Computed values

LDA predicts that PbCd3Se2S2 [C2] has a calculated direct band gap of 1.741 eV.

r²SCAN+rVV10 predicts that I2Br [C2] (+1% uniaxial strain along [010]) has a calculated direct band gap of 1.711 eV.

r²SCAN predicts that CaAgSb [P6_3mc] has a calculated direct band gap of 0.859 eV.

HISS predicts that tetragonal scheelite BiVO4 [I41/a] has a calculated direct band gap of 3.872 eV.

HSE03 gives Ta2O5 [Pmmn] (-3% biaxial strain in the (001) plane) a calculated direct band gap of 4.825 eV. Experimentally, unstrained Ta2O5 (Amm2) has a band gap of 4.0 eV (powder, diffuse reflectance).

M06-SX gives CaAl2C2 [P-3m1] (at 8 GPa) a calculated direct band gap of 2.997 eV.

HISS predicts that AgAuN4Te2 [P-1] (+1.5% uniaxial strain along [010], other dimensions held) (remark: doubtful: a control may not isolate what it is meant to, or may not be quite as described) has a calculated direct band gap of 1.206 eV.

LDA predicts that Sr2HfS4 [Pbam] (-0.5% uniaxial strain along [010]) has a calculated direct band gap of 1.286 eV.